DFT results

Crystal, Space group, Case, Theory, Remark, Result, measured
AgCd₂BO₄, I4̄2m, in the unit cell of AgZn₂BO₄, HSE06, -, calculated smallest direct gap 2.567 eV, -
SnZrSe4, I-4, -, PET-OMat-S (machine-learned potential), without LO-TO splitting, highest zone-center phonon frequency 255 cm⁻¹, -
Ba3GeN, Pm-3m, -, vdW-DF2, without LO-TO splitting, highest zone-center phonon frequency 109 cm⁻¹, -
HfRhPtAu, Pmmm, -, PBEsol, -, lowest optical phonon at the zone centre (negative if imaginary) 102.9 cm⁻¹, -
Ru₂IrCuAl₂, F222, -, r2SCAN+SOC, -, volume 14.2 Å³ per atom, -
Nb₅Al, Cmmm, -, PBEsol, -, elastic Debye temperature 334.6 K, -
RuRhCdSn, F4̄3m, in the unit cell of RuRhZnSn, HSE06, -, lowest optical phonon at the zone centre (negative if imaginary) 204.5 cm⁻¹, -
In3Ga3Sb2P4, Cm, -0.8% biaxial strain in the (001) plane, r2SCAN, -, longest distance from Sb to its first shell of neighbours 2.813 Å; strain normal to the (001) plane 0.616 %, -
Sc₃As₂S, P3̄m1, +1.2% biaxial strain parallel to (0001), LDA, -, lowest optical phonon at the zone centre (negative if imaginary) 126.9 cm⁻¹, -
BaSr₅Ni₂O₈, C2, -, PBEsol, doubtful, mean electron effective mass 2.46 electron masses, -
MgCd₃Se₄, P3m1, -, optB86b-vdW, -, calculated band gap 0.82 eV, -
AlGeTe₂, R3̄m, -, r2SCAN, without LO-TO splitting, highest zone-center phonon frequency 236 cm⁻¹, -
Sr₂Ag₂PSb, Amm2, -, r2SCAN+D4, -, volume 25.7 Å³ per atom, -
Rh₃Pt, I4/mmm, -, r2SCAN, -, "density of states within about 0.2 eV of the Fermi level 1.431 states/eV per atom; mean Fermi velocity 4.196 10⁵ m/s; Drude plasma energy (mean over directions) 8.917 eV; Drude plasma energy (in the basal plane) 9.083 eV; Drude plasma energy (along c) 8.577 eV; resistivity times mean free path, ρλ (mean over directions) 3.658 10⁻¹⁶ Ω m²", -
Ir₃Cu, Pmmm, -, r2SCAN, -, volume 13.6 Å³ per atom, -
Hf4ZrCu, P4/mmm, -, r2SCAN, -, "resistivity times mean free path, ρλ (along c) 18.92 10⁻¹⁶ Ω m²", -
Rh₂AgCu₃, P4/mmm, -, PBEsol, -, net magnetic moment 0.13 μB per atom, -
ZrNbVW, F-43m, -, LDA, -, density of states within about 0.2 eV of the Fermi level 1.453 states/eV per atom; mean Fermi velocity 4.362 10⁵ m/s, -
InAl₅N₄P₂, P3m1, -, PBEsol, -, density of states within about 0.4 eV of the Fermi level 0.122 states/eV per atom, -
Sn7Ge, I-42m, -, HSE06, -, formation energy 0.15 eV per atom, -
CaYCdAg, F-43m, -, PBEsol, -, formation energy -0.32 eV per atom, -
tetradymite-type Sb₂SeTe₂, -, -, r2SCAN+rVV10, -, calculated smallest direct gap 0.159 eV, "band gap = 0.34 eV (296 K, optical transmission)"
LaRuAs₂, R3̄m, -, PBEsol, -, formation energy -0.85 eV per atom, -
In₅PAs₄, R3m, -, PBEsol, -, bulk modulus 58 GPa, -
SrPt5, P6/mmm, +1.2% biaxial strain in the (10-10) plane, HSE06, -, "density of states within about 0.2 eV of the Fermi level 0.475 states/eV per atom; energy relative to the unstrained cell 5.035 meV/atom; mean in-plane stress, positive in tension 3.543 GPa", -
potassium azide (KN₃), R3̄m, "+2.25% shear, axes [11̄00] and [112̄0]", r2SCAN, -, energy relative to the unstrained cell 0.164 meV/atom; shear stress 0.115 GPa, -
MnIr₃Al₂, P3̄m1, -, r2SCAN, -, lattice constant a 4.250 Å; lattice constant c 5.219 Å; density 13.95 g/cm³; mean distance to the nearest neighbour 2.592 Å; mean distance from Mn to its 8 nearest neighbours 2.614 Å, -
Al₆P₂As₃Sb, P3m1, -, PBEsol, -, lowest optical phonon at the zone centre (negative if imaginary) 39.30 cm⁻¹; mean lattice thermal conductivity at 300 K 24.24 W/(m K); lattice thermal conductivity across the c axis at 300 K 30.24 W/(m K); mean lattice thermal conductivity at 300 K with a single isotope of each element 24.34 W/(m K), -
NbCoGa₂, P4/mmm, "-3% [100] uniaxial strain, lateral dimensions fixed", r2SCAN+rVV10, -, density of states within about 0.2 eV of the Fermi level 0.396 states/eV per atom; mean Fermi velocity 4.971 10⁵ m/s; spin polarisation near the Fermi level 1.33 %; largest spin moment on one atom 0.754 μB, -
CaZn₂O₃, P6₃mc, -, PET-MAD-S 1.6 (machine-learned potential), -, volume 13.6 Å³ per atom, -
CuPdZnGa, F4̄3m, -, PBEsol, -, "elastic constant C44 73.96 GPa; Drude plasma energy (mean over directions) 8.651 eV; resistivity times mean free path, ρλ (mean over directions) 7.675 10⁻¹⁶ Ω m²; Poisson's ratio (Hill average) 0.415", -
Hf₂ZrS₂Se₄, C2/m, -, rev-vdW-DF2, -, volume 24.3 Å³ per atom, -